{"formula": "rutile SnO2", "sg": "P42/mnm", "xc": "PET-MAD-S 1.6 (machine-learned potential)", "bulk modulus K [GPa]": 201, "experiment": "bulk modulus = 203 GPa (polycrystal, 293 K, adiabatic)"}
{"formula": "rocksalt CrN", "xc": "PBE", "remark": "not the ground state; doubtful", "bulk modulus K [GPa]": 214, "experiment": "bulk modulus = 257 GPa (powder, 300 K, synchrotron X-ray diffraction in a large-volume press)"}
{"formula": "tetragonal SrCaRu2O6", "sg": "P4/mmm, tetragonal", "xc": "PBEsol", "bulk modulus K [GPa]": 187}
{"formula": "cubic Mg4GeSiO8", "sg": "F-43m, cubic", "case": "lattice fixed to that of Mg4SnSiO8", "xc": "r2SCAN", "bulk modulus K [GPa]": 135}
{"formula": "Li3SrGaTe4", "sg": "P-43m", "xc": "PBE", "bulk modulus K [GPa]": 28}
{"formula": "cubic AlN", "sg": "Fm-3m, cubic", "xc": "rev-vdW-DF2", "bulk modulus K [GPa]": 248, "experiment": "bulk modulus = 295 GPa (powder, diamond anvil cell equation of state)"}
{"formula": "CaF2-type NiSi2", "xc": "r2SCAN", "bulk modulus K [GPa]": 164}
{"formula": "MgZn2S3", "sg": "P3m1", "xc": "PBEsol", "bulk modulus K [GPa]": 71}
{"formula": "orthorhombic ZnCdSb2O7", "sg": "Imma, orthorhombic", "xc": "MACE-MPA-0 (machine-learned potential)", "bulk modulus K [GPa]": 147}
{"formula": "trigonal YScAlN3", "sg": "P3m1, trigonal", "xc": "PET-MAD-S 1.6+D3(BJ) (machine-learned potential)", "bulk modulus K [GPa]": 193}
{"formula": "rhombohedral MgB2HfO6", "sg": "R-3, rhombohedral", "xc": "PBEsol", "bulk modulus K [GPa]": 148}
{"formula": "trigonal CoAgAl2", "sg": "P3m1, trigonal", "xc": "MACE-MPA-0 (machine-learned potential)", "bulk modulus K [GPa]": 109}
{"formula": "tetragonal ScGaAl2N4", "sg": "P4/mmm, tetragonal", "xc": "r2SCAN", "bulk modulus K [GPa]": 241}
{"formula": "trigonal HfO2", "sg": "P-3m1, trigonal", "xc": "PBE+D3(BJ)", "bulk modulus K [GPa]": 69, "experiment": "HfO2 (PbCl2 type, Pnma): bulk modulus = 340 GPa"}
{"formula": "orthorhombic Ga2AlNP2", "sg": "Imm2, orthorhombic", "xc": "PBE", "bulk modulus K [GPa]": 99}
{"formula": "rhombohedral ScInO3", "sg": "R32, rhombohedral", "xc": "SevenNet-l3i5 (machine-learned potential)", "bulk modulus K [GPa]": 163}
{"formula": "wurtzite InSb", "xc": "PET-OMAD-S+D3(BJ) (machine-learned potential)", "bulk modulus K [GPa]": 42, "experiment": "InSb (zincblende, F-43m): bulk modulus = 47.4 GPa"}
{"formula": "β-LiPb", "sg": "Pm-3m", "xc": "r²SCAN+D3(BJ)", "bulk modulus K [GPa]": 39}
{"formula": "monoclinic HfGe2SiO8", "sg": "C2/m, monoclinic", "xc": "SevenNet-0+D3(BJ) (machine-learned potential)", "bulk modulus K [GPa]": 219}
{"formula": "B2 IrAl", "sg": "Pm-3m", "xc": "r2SCAN", "bulk modulus K [GPa]": 254}
{"formula": "tetragonal ordered Mg0.75Zn0.25O", "sg": "P4/mmm, tetragonal", "xc": "PBE", "bulk modulus K [GPa]": 156}
{"formula": "orthorhombic LuSc2N3", "sg": "Immm, orthorhombic", "xc": "PBE", "bulk modulus K [GPa]": 188}
{"formula": "orthorhombic Au3NiSn4", "sg": "Pmma, orthorhombic", "xc": "MACE-MPA-0 (machine-learned potential)", "bulk modulus K [GPa]": 80}
{"formula": "rhombohedral In6AlAs7", "sg": "R3m, rhombohedral", "xc": "PET-MAD-S 1.6+D3(BJ) (machine-learned potential)", "bulk modulus K [GPa]": 60}
{"formula": "fcc Fe", "sg": "Fm-3m", "xc": "PBE", "remark": "not the ground state", "bulk modulus K [GPa]": 212, "experiment": "bulk modulus = 127 GPa (fcc, zero-pressure term of linear pressure fit, synchrotron X-ray diffraction)"}
{"formula": "rhombohedral LiAsO3", "sg": "R-3c, rhombohedral", "xc": "MACE-MPA-0 (machine-learned potential)", "bulk modulus K [GPa]": 32}
{"formula": "monoclinic In2S2Se", "sg": "Cc, monoclinic", "xc": "PET-MAD-S 1.6 (machine-learned potential)", "bulk modulus K [GPa]": 75}
{"formula": "tetragonal ordered Cs0.5Rb0.5H", "sg": "P4/mmm, tetragonal", "xc": "PBE", "bulk modulus K [GPa]": 13}
{"formula": "tetragonal FeAu2Ni", "sg": "P4/mmm, tetragonal", "xc": "EAM (force field)", "remark": "not the ground state", "bulk modulus K [GPa]": 148}
{"formula": "PtFeCo", "sg": "I4mm", "xc": "MACE-MPA-0 (machine-learned potential)", "remark": "doubtful: it relaxed to a cell whose proportions differ from the given one's by over 8%", "bulk modulus K [GPa]": 197}
{"formula": "tetragonal Fe2Co2PdNi", "sg": "P4/mmm, tetragonal", "xc": "EAM (force field)", "bulk modulus K [GPa]": 167}
{"formula": "tetragonal CaCdSn2", "sg": "P4/mmm, tetragonal", "xc": "PET-OMat-S (machine-learned potential)", "bulk modulus K [GPa]": 41}